DFT results

[HSE06 hybrid DFT] orthorhombic Ir2Rh4Al3Ga3 (Pmmm) (remark: doubtful: the average over energy may be far from the value at the Fermi level itself, and can even change the other way): density of electronic states g(E) within roughly 0.4 eV on either side of the Fermi level = 0.233 states/eV per atom
[OFR2] double perovskite La2ZnIrO6: density of electronic states g(E) within roughly 0.4 eV on either side of the Fermi level = 0.491 states/eV per atom, spin polarization ratio near the Fermi energy = -34.01 %, largest local magnetic moment (spin contribution) = 0.555 μB [measured: ordered moment 0.87 μB (monoclinic double perovskite, for Ir, 1.8 K, neutron powder diffraction)]
[WC] MnNi5Al (P4/mmm) (remark: not the ground state): density of electronic states g(E) within roughly 0.4 eV on either side of the Fermi level = 1.034 states/eV per atom, largest local magnetic moment (spin contribution) = 2.612 μB
[r²SCAN+SOC] rhombohedral Ag4Co3IrTe8 (R-3m), -3% (0001) biaxial strain: density of electronic states g(E) within roughly 0.4 eV on either side of the Fermi level = 0.371 states/eV per atom
[r2SCAN meta-GGA] orthorhombic Mn3Co4Al (Cmmm), 42% unlike-species pairs, Cmmm ordering: density of electronic states g(E) within roughly 0.4 eV on either side of the Fermi level = 0.734 states/eV per atom, spin polarization ratio near the Fermi energy = 45.98 %, largest local magnetic moment (spin contribution) = 3.041 μB, energy relative to the I4/mmm ordering = 5.434 meV per atom
[GGA-PBEsol] H2CoO2, two-dimensional (2D) nanosheet, up-up-down spin configuration: density of electronic states g(E) within roughly 0.4 eV on either side of the Fermi level = 0.672 states/eV per atom, spin polarization ratio near the Fermi energy = -23.92 %, largest local magnetic moment (spin contribution) = 2.514 μB
[r2SCAN meta-GGA] rhombohedral Ca4Ni4Si3Ge (R3): density of electronic states g(E) within roughly 0.4 eV on either side of the Fermi level = 0.342 states/eV per atom
[AM05] Mo4Cr3WMn4Ga4 (P-43m): density of electronic states g(E) within roughly 0.4 eV on either side of the Fermi level = 0.857 states/eV per atom, spin polarization ratio near the Fermi energy = -39.80 %, largest local magnetic moment (spin contribution) = 1.278 μB